{"compound": "Rh3Sb", "space_group": "Pmmn, #59", "method": "r2SCAN", "V/N [Å^3/atom]": 15}
{"compound": "BeSiAsP", "space_group": "I212121, #24", "system": "no spin", "method": "r2SCAN+rVV10", "V/N [Å^3/atom]": 18}
{"compound": "ordered CaSn0.5Si0.5As2", "space_group": "I-4, #82", "method": "r2SCAN+rVV10", "V/N [Å^3/atom]": 26}
{"compound": "SrSn3Se4", "space_group": "R-3m, #166", "method": "r2SCAN+rVV10", "V/N [Å^3/atom]": 28}
{"compound": "Pd3Te4", "space_group": "P-3m1, #164", "method": "r2SCAN+rVV10", "V/N [Å^3/atom]": 23}
{"compound": "Y3N2", "space_group": "R-3m, #166", "method": "r2SCAN", "V/N [Å^3/atom]": 19}
{"compound": "Cu3BS4", "space_group": "I-42m", "method": "r2SCAN", "V/N [Å^3/atom]": 16}
{"compound": "La2N2S", "space_group": "C2/c, #15", "method": "r2SCAN", "V/N [Å^3/atom]": 19}
{"compound": "ordered Hf0.75Ti0.25O2", "space_group": "I-42m, #121", "method": "r2SCAN", "V/N [Å^3/atom]": 11}
{"compound": "forsterite (Mg2SiO4)", "space_group": "Pnma, #62", "measured": "volume = 10.37 Å³/atom (295 K, diffraction)", "method": "r2SCAN", "V/N [Å^3/atom]": 10}
{"compound": "CeCu2Zn3", "space_group": "P6/mmm, #191", "measured": "volume = 16.45 Å³/atom (diffraction)", "method": "r2SCAN", "V/N [Å^3/atom]": 16}
{"compound": "Fe2Co3Ga", "space_group": "P-3m1, #164", "method": "r2SCAN", "V/N [Å^3/atom]": 11}
{"compound": "tetragonal Mo2N", "measured": "volume = 11.76 Å³/atom (diffraction)", "method": "r2SCAN", "V/N [Å^3/atom]": 12}
{"compound": "Ti2Si2O7", "space_group": "C2/m", "system": "no spin", "method": "r2SCANh", "V/N [Å^3/atom]": 11}
{"compound": "CoIn8", "space_group": "I422, #97", "method": "r2SCAN", "V/N [Å^3/atom]": 25}
{"compound": "ZrCo4B4", "space_group": "P42/n, #86", "method": "r2SCAN", "V/N [Å^3/atom]": 9}
{"compound": "CdZn3S4", "space_group": "I-42m", "method": "HSE06+D3", "V/N [Å^3/atom]": 20}
{"compound": "Cs2Ti5O11", "space_group": "C2/m, #12", "method": "r2SCANh", "V/N [Å^3/atom]": 16}
{"compound": "ordered As2Te1.5Se1.5", "space_group": "R3m, #160", "method": "r2SCAN+D4", "V/N [Å^3/atom]": 26}
{"compound": "MgHg2Se3", "space_group": "Imm2, #44", "method": "r2SCAN", "V/N [Å^3/atom]": 28}
{"compound": "double perovskite Ba2NiMoO6", "space_group": "Fm-3m", "measured": "volume = 13.03 Å³/atom (diffraction)", "method": "r2SCAN+U", "V/N [Å^3/atom]": 13}
{"compound": "MgAl", "space_group": "P4/mmm, #123", "method": "r2SCAN+rVV10", "V/N [Å^3/atom]": 19}
{"compound": "Ba2AlGe2", "space_group": "P42/mmc", "method": "r2SCAN", "V/N [Å^3/atom]": 29}
{"compound": "ordered Hf0.875Ti0.125O2", "space_group": "P-1, #2", "method": "HSE06", "V/N [Å^3/atom]": 11}